Calculated properties

Q: What does PBEsol give for monoclinic ordered ReNi2Ga0.5Al0.5 in C2/m?
A: The lattice parameter a is 7.956 Å, the b is 3.762 Å, the lattice constant c is 7.381 Å, the theoretical density is 11.94 g/cm3, the average distance from each atom to its closest neighbor is 2.495 Å and the cell angle beta (conventional cell) is 117.6 deg.

Q: What does r2SCANh give for a neutral germanium antisite on the silicon site in tetragonal ordered Si0.5Sn0.25Ge0.25 in P-4m2 (32-site supercell)?
A: The calculated widest band gap in the vicinity of the Fermi level is 0.665 eV and the calculated gap between the highest occupied and lowest unoccupied levels is 0.665 eV.

Q: What does LDA give for a two-dimensional crystal of orthorhombic Sb2SSeI2 in Pmc21 (N = 2 layers)?
A: The electron affinity χ is 4.65 eV.

Task: estimate the r2SCAN result for a sheet of ZrNCl in R-3m (2 layers).
Answer: electron affinity χ 4.75 eV

Q: What does PBEsol give for orthorhombic CoNiSi2 in Pmn21 ((100) biaxial strain ε∥ = -1.5%, ordered-cell indexing)?
A: The D(E) averaged from about 0.4 eV below to about 0.4 eV above EF is 0.321 states/eV per atom.

Task: estimate the PBEsol result for the (110) surface of cristobalite-like GeSe2 in I-42d (10.2 Å film).
Answer: surface energy per unit area 0.52 J/m²

Task: estimate the r2SCAN result for cadmium on the sodium site (site 2 of 3) in trigonal NaAgCl2 in P3m1 (16.7% Cd doping) (remark: doubtful: the moment doesn't fit the electron count, so bands are partly filled on this k-mesh).
Answer: total spin magnetic moment of the cell 0.612 μB and largest local spin magnetic moment μ_spin 0.228 μB

Q: What does PBE give for the (001) surface of Au3Cd2 in C2/m (4.7 Å film) (remark: doubtful: it includes the strain energy of another functional's geometry)?
A: The surface energy per unit area is 0.58 J/m².

Q: What does r2SCAN give for a hexagonal Nb3S4(0001) slab in P63/m (slab thickness = 8.4 Å)?
A: The work function Φ is 4.40 eV.

Task: estimate the CHGNet 0.3.0 (machine-learned potential) result for a sheet of Hf2TeSe3 (remark: doubtful: the cell and its end members may not have kept one structure).
Answer: mixing enthalpy ΔH_mix with respect to HfSe2 and HfTe2 in the same 2D structure -10.09 meV atom⁻¹

Task: estimate the r2SCAN result for orthorhombic ordered Sn0.25Si0.75O2 in Immm.
Answer: hole conductivity effective mass (directional harmonic mean) 1.347 m_e

Task: estimate the HSE06@PBE result for B2NP in R3m.
Answer: calculated smallest direct gap 2.296 eV

Q: What does MACE-MPA-0 (machine-learned potential) give for the neutral oxygen vacancy (site 3 of 6) in trigonal La3YO6 in P3m1 (30-atom supercell, elemental reference states)?
A: The E_form is 5.74 eV.

Q: What does PBE give for hafnium on the titanium site in L12 TiPd3 (sublattice concentration 1/8)?
A: The D(E) averaged from about 0.4 eV below to about 0.4 eV above EF is 0.347 states/eV per atom.

Measurements on Ni (Fm-3m) find an ordered moment of 0.6 μB (fcc, for Ni, 0 K, neutron diffraction).
Q: What does PBE give for cubic Ni in Fm-3m?
A: The D(E) averaged from about 0.4 eV below to about 0.4 eV above EF is 1.484 states/eV per atom, the electron spin polarization in an energy window around EF is -69.13 % and the largest local spin magnetic moment μ_spin is 0.634 μB.

Q: What does PET-OMat-S (machine-learned potential) give for nitrogen on the carbon site (next to 3 Nb and 1 Si) in rhombohedral NbSiC2 in R3m (sublattice concentration 1/14)?
A: The energy of substitution is -1.94 eV.

Q: What does PBE give for a neutral arsenic antisite on the indium site (next to 4 As) in tetragonal ordered InSb0.5As0.5 in P-4m2 (32-atom supercell, elemental reference states)?
A: The E_form is 1.51 eV.

As measured, In2O3 (Ia-3) has an electron affinity of 4.3 eV.
Task: estimate the PBE result for the (100) surface of In2O3 in Pbcn (4.0 Å film).
Answer: electron affinity χ 5.18 eV

Task: estimate the PBE result for hafnium on the titanium site (site 1 of 3) in orthorhombic NbTi3Si4 in Pmmm ((001) biaxial strain ε∥ = +1% (ordered-cell indexing), 16.7% Hf).
Answer: D(E) averaged from about 0.4 eV below to about 0.4 eV above EF 0.581 states/eV per atom

Task: estimate the PBEsol+D3 result for orthorhombic LiAg3O2 in Ibam.
Answer: ΔHf -0.67 eV per atom

When KCNS (Pbcm) is measured, a = 6.66, b = 6.635, c = 7.58 Å (diffraction, on the paper's own axes) and the density is 1.886 g/cm³ (printed as relative density).
Task: estimate the r2SCAN result for orthorhombic KCNS.
Answer: lattice parameter a 6.700 Å, b 6.663 Å, lattice constant c 7.515 Å, theoretical density 1.924 g/cm3, average distance from each atom to its closest neighbor 1.737 Å and minimum atomic pair distance r_min 1.181 Å

Q: What does PBE give for monoclinic SnGeSi4O12 in C2?
A: The electron band mass is 0.78 m_e.

Task: estimate the r2SCAN result for a film, in (110) orientation, of Mo (film thickness ~9 Å).
Answer: work function Φ 4.65 eV

Q: What does r2SCAN give for tin on the aluminum site in wurtzite AlAs (sublattice concentration 1/24) (remark: doubtful)?
A: The total spin magnetic moment of the cell is 0.500 μB and the largest local spin magnetic moment μ_spin is 0.062 μB.

Q: What does PBE+D3(BJ) give for rhombohedral Ta2Mo2O11 in R-3m?
A: The calculated E_gap is 2.62 eV.

Q: What does WC give for rhombohedral Sb in R-3m (remark: doubtful)?
A: The D(E) averaged from about 0.2 eV below to about 0.2 eV above EF is 0.065 states/eV per atom.

Task: estimate the GFN1-xTB (tight binding) result for monoclinic ordered In0.5Al0.25Ga0.25N in Pm.
Answer: shear modulus (VRH average) 36.49 GPa, modulus of elasticity (Hill average) 95.77 GPa, Poisson's ratio (Hill) 0.312, Vickers hardness predicted by an empirical model 5.511 GPa, aggregate compressional wave velocity VP 4.988 km/s and transverse elastic wave velocity in the polycrystal 2.607 km/s

Task: estimate the PBEsol result for rhombohedral LiBiHf2O6 in R3.
Answer: average volume per atom 12.8 Å³ per atom

Q: What does PBEsol give for a monoclinic ordered TiSi0.5Ge0.5(010) slab in P21/m (slab thickness = 3.6 Å)?
A: The average distance from each atom to its closest neighbor is 2.521 Å, the geometric slab thickness excluding atomic radii is 2.702 Å and the minimum atomic pair distance r_min is 2.385 Å.

Q: What does PBE give for Sb substituting for Sn (site 1 of 2) in MgZnSn4O10 in Amm2 (1 in 12)?
A: The calculated widest band gap in the vicinity of the Fermi level is 1.070 eV and the calculated gap between the highest occupied and lowest unoccupied levels is 0.000 eV.

Q: What does LDA give for α-Ti in P63/mmc?
A: The D(E) averaged from about 0.4 eV below to about 0.4 eV above EF is 1.291 states/eV per atom.

Task: estimate the PBEsol result for a neutral Fe vacancy in FePI in Pmn21 (24-atom cell).
Answer: mean outward displacement of first-shell atoms from the defect site 0.229 Å and maximum change in position of a host atom 0.277 Å